DFT results

Sn$_{3}$PdPt$_{2}$LaCa$_{2}$ (space group Amm2, #38)
functional: hybrid DFT (HSE06)
E$_{f}$: -1.0 eV per atom

cotunnite hafnium(IV) oxide, -1.5% biaxial strain in the (001) plane
functional: mTASK
conduction-band effective mass: 0.91 m0

ReUB$_{3}$ (space group P6$_{3}$/mmc, #194), +1.6% uniaxial strain along [11-20]
functional: DFT (r2SCAN)
remark: without LO-TO splitting
highest optical phonon frequency at Γ: 942 cm^-1

C$_{8}$H$_{8}$N$_{4}$O$_{2}$ (space group P2$_{1}$/c, #14), at 0.5 GPa
functional: HSE06+D3
calculated minimum direct band gap: 5.670 eV

half-Heusler BiNiNd
functional: DFT (r2SCAN)
total magnetic moment per atom: 1.0 μ_B/atom

C6H5ClN2 (space group P-1)
functional: r2SCAN+D4
volume per atom: 11 Å^3/atom
experiment: volume = 12.61 Å³/atom (123 K, diffraction)

Cd$_{3}$P$_{2}$O$_{8}$ (space group P$\bar{1}$, #2)
functional: DFT (LDA)
remark: doubtful: it includes the strain energy of another functional's geometry
E$_{f}$: -2.1 eV per atom

IrTe6Br3 (space group R-3c), +0.75% uniaxial strain along [0001]
functional: r2SCAN+rVV10
volume per atom: 31 Å^3/atom

GaB4As3PSb (space group P1), +2% biaxial strain in the (100) plane, other dimensions held
functional: DFT (r2SCAN)
calculated E$_{g}$: 1.1 eV

Ag$_{2}$CuAu$_{9}$ (space group Cmmm, #65)
functional: SevenNet-l3i5 (machine-learned potential)
E$_{f}$: 0.0 eV per atom

In₃AlGaP₂As₃ (space group No. 6), -2.4% uniaxial strain along [001], other dimensions held
functional: hybrid DFT (HSE06)
average nearest-neighbor distance: 2.473 Å
minimum distance from Al to its nearest neighbors: 2.412 Å
distance from Al to its farthest first-shell neighbor: 2.492 Å

Pt2NiCu2Al5 (space group Cm)
functional: MACE-MPA-0 (machine-learned potential)
min. optical phonon freq. at Γ (imag. as negative): 80.04 cm^-1

C$_{12}$H$_{10}$N$_{2}$Te$_{2}$ (space group P1, #1)
functional: DFT (LDA)
remark: doubtful
conduction-band effective mass: 2.95 m0

Zn$_{2}$HgBeS$_{4}$ (space group R3m, #160)
functional: PET-OMAD-S (machine-learned potential)
G$_{H}$: 27.05 GPa
aggregate Young's modulus Y (VRH): 72.17 GPa
elastic stiffness c11: 108.3 GPa
elastic stiffness c12: 47.75 GPa
elastic stiffness c13: 48.61 GPa
elastic stiffness c33: 152.9 GPa

ZnLi$_{2}$GeS$_{4}$ (space group Ama2, #40)
functional: GW (G0W0@HSE06)
calculated E$_{g}$: 4.6 eV
experiment: ZnLi2GeS4 (α, orthorhombic): band gap = 4.07 eV

C$_{3}$H$_{6}$N$_{6}$O$_{5}$ (space group P2$_{1}$/c, #14), at 6 GPa
functional: DFT (r2SCAN)
remark: doubtful
conduction-band effective mass: 4.92 m0